Computed values

Crystal & Symmetry & System & Theory & Remark & Result & lab value \\
\hline
Pb2HfNbO6 & I4mm & neutral O vacancy (site 2 of 3), 30-atom cell, from the pure elements & LDA & doubtful: it includes the strain energy of another functional's geometry & ΔE$_f$ 5.66 eV & - \\
LaPdGe$_2$ & Cmcm & (001) face, 8.8 Å thick film & vdW-DF2 & - & D(E) averaged from about 0.2 eV below to about 0.2 eV above E$_F$ 0.517 states/eV per atom & - \\
monoclinic zirconium titanium ruthenium nitride Zr2TiRuN4(010) surface & P2_1/m & film thickness 8.0 Å & HSE06 & - & calculated E$_g$ 0.00 eV & - \\
Ag$_2$RuBr$_6$ & R-3 & two-dimensional crystal, 1-layer & r2SCAN+D3(BJ) & - & formation energy per atom -0.51 eV/atom & - \\
Hf$_2$Pt$_9$Zn & P4/mmm & - & r2SCAN & - & cell parameter a 3.980 angstrom; lattice parameter c 11.84 angstrom & - \\
FeAlSi & I4mm & neutral iron vacancy, 27-atom host supercell & LDA & - & D(E) averaged from about 0.4 eV below to about 0.4 eV above E$_F$ 0.465 states/eV per atom; spin polarisation near the Fermi level -7.72 %; net μ$_{spin}$ per cell 5.384 μB; highest spin magnetic moment among all atomic sites 0.847 μB & - \\
Ti$_2$Pd$_2$AlSb & I-42d & (110) face, 4.3 Å thick film & r2SCAN & - & γ$_{surf}$ 1.65 J m⁻² & - \\
KLuO$_2$ & R-3m & (11-20) face, 6.7 Å thick film & HSE06 & - & ionization potential 4.58 eV & - \\
Sc$_4$PdNi$_2$Zn & R-3m & (10-10) face, 6.5 Å thick film & HSE06 & doubtful: it includes the strain energy of another functional's geometry & γ$_{surf}$ 1.48 J m⁻² & - \\
CrIr & Cmmm & (100) face, 11.4 Å thick film & r2SCAN+rVV10 & doubtful: the run may have ended in a false, metastable or unconverged electronic or spin state & D(E) averaged from about 0.2 eV below to about 0.2 eV above E$_F$ 0.979 states/eV per atom; spin polarisation near the Fermi level 38.90 %; highest spin magnetic moment among all atomic sites 3.781 μB & - \\
CsCaN$_3$O$_6$ & R3 & potassium replacing cesium, site fraction 1/4 & HSE06 & - & cell parameter a 7.879 angstrom; lattice parameter c 9.644 angstrom; average distance from the dopant site to its 24 nearest neighbors 3.590 angstrom; change in average atomic volume -1.656 % & - \\
MnCr$_2$WO$_8$ & Cmmm & - & PBEsol & - & magnetic moment per atom 0.71 μ_B/atom & - \\
MgLa2NbO6 & R-3 & Cl substituting for O, 1 in 18 & PBEsol & - & D(E) averaged from about 0.4 eV below to about 0.4 eV above E$_F$ 0.523 states/eV per atom & - \\
chalcopyrite BeSiAs$_2$ & - & - & GAM & - & B$_0$ 71 GPa & - \\
ScHf$_2$NbO$_8$ & I-4 & neutral oxygen vacancy (3-fold site), 24-atom host supercell & r2SCAN & - & net μ$_{spin}$ per cell 0.000 μB & - \\
In$_3$Sn & Pm-3m & (111) face, 13.6 Å thick film & HSE06 & - & calculated E$_g$ 0.00 eV & bulk In3Sn (I4/mmm): band gap = 0 eV (a metal, no gap) \\
HfPd4Al3 & R-3m & - & PET-OMAD-S (machine-learned potential) & - & volume per atom 15.1 Å^3/atom & - \\
cristobalite-type germanium dioxide & P4$_1$2$_1$2 & lithium replacing germanium, site fraction 1/8 & r2SCAN & - & cell parameter a 5.233 angstrom; lattice parameter c 6.763 angstrom; average distance from the dopant site to its 4 nearest neighbors 1.892 angstrom; change in average atomic volume 4.220 % & - \\
ordered CsZn0.75Cd0.25As & I-42m & - & PET-OMAD-S (machine-learned potential) & - & B$_0$ 22 GPa & - \\
Ba$_2$SnTe$_3$ & P-3m1 & (11-20) face, 11.9 Å thick film & HSE06 & - & ionization potential 4.06 eV & - \\
Ag$_4$Cu$_3$ & I4/mmm & (101) face, 8.4 Å thick film & PBEsol & - & D(E) averaged from about 0.2 eV below to about 0.2 eV above E$_F$ 0.313 states/eV per atom & - \\
Pt$_2$PdGe$_4$ & R-3m & (11-20) face, 4.0 Å thick film & PBEsol & - & work function φ 4.59 eV & - \\
MgZn2-type ScTc$_2$ & - & - & vdW-DF3-opt1 & - & D(E) averaged from about 0.4 eV below to about 0.4 eV above E$_F$ 0.943 states/eV per atom & - \\
In$_2$Ga$_2$Al$_3$Sb$_7$ & Imm2 & boron replacing aluminum (site 1 of 2), site fraction 1/6 & HSE06 & - & substitution energy 2.14 eV & - \\
BaZnSi & P6$_3$/mmc & gallium replacing silicon, Ga doping level: 12.5% & HSE06 & - & D(E) averaged from about 0.4 eV below to about 0.4 eV above E$_F$ 0.274 states/eV per atom & - \\
ordered Sn$_{0.2}$Ge$_{0.8}$S$_{0.2}$Te$_{0.7}$Se$_{0.1}$ & Pm & - & PET-OMat-S (machine-learned potential) & - & shear modulus (VRH average) 17.26 GPa; Hill Young's modulus E$_H$ 43.36 GPa; maximum zone-centre phonon frequency ω$_{max}$ of the modelled cell 227.5 cm⁻¹; Poisson's ratio (Voigt–Reuss–Hill average) 0.256; v$_L$ (polycrystal) 3.065 km s⁻¹; transverse acoustic velocity v$_T$ in polycrystalline form 1.755 km s⁻¹ & - \\
SrCu$_2$As$_2$ & P4/nmm & (100) face, 10.6 Å thick film & HSE12s & - & calculated E$_g$ 0.00 eV & bulk SrCu2As2 (I4/mmm): band gap = 0 eV (a metal, no gap) \\
TlAsF6 & R-3 & (11-20) surface, 11.3 Å film & r2SCAN & - & calculated E$_g$ 5.32 eV & - \\
Cd2ZnSSe2 & Cmc21 & (110) surface, 12.4 Å film & HSE06 & - & calculated direct gap E$_g$,dir 1.875 eV & - \\
Mg$_2$Zn$_5$S$_7$ & R3m & - & M05-2X & - & calculated maximum bandgap in the neighbourhood of the Fermi energy 5.877 eV; calculated HOMO-LUMO energy gap ΔE$_{HL}$ 5.877 eV & - \\
Cd$_3$O$_2$Cl$_2$ & P2$_1$/c & (010) face, 10.1 Å thick film & LDA & doubtful: it includes the strain energy of another functional's geometry & γ$_{surf}$ 0.69 J m⁻² & - \\
Ca$_4$Pd$_2$Au & R-3m & - & PET-MAD-S 1.6 (machine-learned potential) & - & volume per atom 25.4 Å^3/atom & - \\